Compound & Symmetry & System & measured & Functional & Remark & Calculated band gap [eV] \\
\hline
ScNi$_4$Cu & F$\bar{4}$3m, cubic & at 4 GPa & - & WC & - & 0.00 \\
rutile-type ZrO$_2$ & - & - & ZrO2 (phase not stated): band gap = 5.8 eV (indirect) & DFT (r2SCAN) & - & 4.10 \\
B2 LuZn & Pm$\bar{3}$m, cubic & - & - & AM05 & - & 0.00 \\
ordered Rb$_{0.5}$K$_{0.5}$NbO$_3$ & I4mm, tetragonal & - & - & DFT (LDA) & - & 1.52 \\
ordered Mg$_{0.4}$Cd$_{0.6}$S$_{0.6}$Te$_{0.4}$ & R3m, rhombohedral & -1.6% uniaxial strain along [11-20] & - & DFT (PBEsol) & doubtful: the gap is so narrow that the bands may be crossed or inverted & 0.05 \\
PtSeSO$_8$ & Cm, monoclinic & - & - & HSE06+D3(BJ) & - & 3.63 \\
InGaZnO$_4$ & R3m, rhombohedral & +2% uniaxial strain along [0001] & unstrained InGaZnO4 (R-3m): band gap = 3.27 eV (powder, optical gap) & hybrid DFT (HSE06) & - & 2.92 \\
Li$_2$TiF$_6$ & P$\bar{3}$1m, trigonal & - & - & QSGW & - & 10.53 \\
ordered TiW$_{0.5}$Mo$_{0.5}$SSe$_3$ & Pmm2, orthorhombic & -1% biaxial strain in the (010) plane & - & HSE06+D3(BJ) & - & 0.00 \\
BaMg$_2$Zn$_2$ & I4/mmm, tetragonal & - & - & hybrid DFT (HSE06) & - & 0.00 \\
Nb$_2$Re$_3$ & C2/m, monoclinic & - & - & BLYP & - & 0.00 \\
AlN & P4$_2$/mnm, tetragonal & -3% uniaxial strain along [110] & unstrained AlN (2H, P63mc): band gap = 6.2 eV (300 K) & HLE16 & - & 4.78 \\
Li2NaInCl6 & R3 & - & - & DD-r2SCANH & - & 6.98 \\
ordered Sc$_{0.25}$Ga$_{0.5}$Al$_{0.25}$N & P2/m, monoclinic & on the lattice of ScIn2AlN4 & - & DFT (LDA) & - & 0.76 \\
AgBS$_2$ & I$\bar{4}$2d, tetragonal & -2% biaxial strain in the (001) plane & - & hybrid DFT (HSE06) & - & 3.00 \\
YScIn$_2$N$_4$ & P4/mmm, tetragonal & +1.2% biaxial strain in the (001) plane & - & hybrid DFT (HSE06) & - & 0.79 \\
LuAlCO & R-3m & - & - & rSCAN & - & 0.79 \\
VTaGe$_4$ & C2/m, monoclinic & at 20 GPa & - & HSE12s & - & 0.00 \\
Ge2SeS & Pmc21 & - & Ge2SeS (alloy, Pnma): band gap = 1.28 eV (optical absorption) & rev-vdW-DF2 & - & 0.98 \\
RbKPdBr$_4$ & Pmmm, orthorhombic & at 1.5 GPa & - & DFT (PBEsol) & - & 1.12 \\
ordered La$_2$Al$_2$Se$_{0.5}$S$_{0.5}$ & C2/m, monoclinic & - & - & PBEsol+D3(BJ) & - & 0.00 \\
Ca$_8$N$_4$Se & F$\bar{4}$3m, cubic & - & - & OFR2 & - & 0.83 \\
BSe & P$\bar{3}$m1, trigonal & - & - & optPBE-vdW & - & 2.01 \\
Rb$_2$SeCl$_4$I$_2$ & I4/mmm, tetragonal & - & - & r2SCAN+D4 & - & 1.70 \\
In$_2$ScAsS$_3$ & Cm, monoclinic & - & - & GW (G₀W₀@r2SCAN) & - & 1.94 \\
ordered K$_{0.25}$Rb$_{0.75}$SrBi & I4mm, tetragonal & +1.2% biaxial strain in the (001) plane & - & MN15 & - & 1.82 \\
VO$_2$ & Fm$\bar{3}$m, cubic & on the lattice of CrO2 & unstrained VO2 (monoclinic): band gap = 0.7 eV (semiconducting phase below 68 C) & LDA+U & - & 0.00 \\
ordered PbCdS$_{1.5}$Se$_{0.5}$ & R$\bar{3}$m, rhombohedral & +1.2% shear strain between [1-100] and [0001] & - & hybrid DFT (HSE06) & - & 1.18 \\
Ni$_3$In$_2$Bi & P$\bar{6}$m2, hexagonal & - & - & DFT (LDA) & - & 0.00 \\
ordered Mg$_{0.2}$Zn$_{0.8}$S & I$\bar{4}$, tetragonal & on the lattice of MgZn4Se5 & - & hybrid DFT (HSE06) & - & 2.88 \\
PbSiGe$_6$ & I$\bar{4}$, tetragonal & +3% biaxial strain in the (001) plane & - & TASK & - & 0.00 \\
Au$_2$ZnGe & Fm$\bar{3}$m, cubic & - & - & hybrid DFT (HSE06) & - & 0.00 \\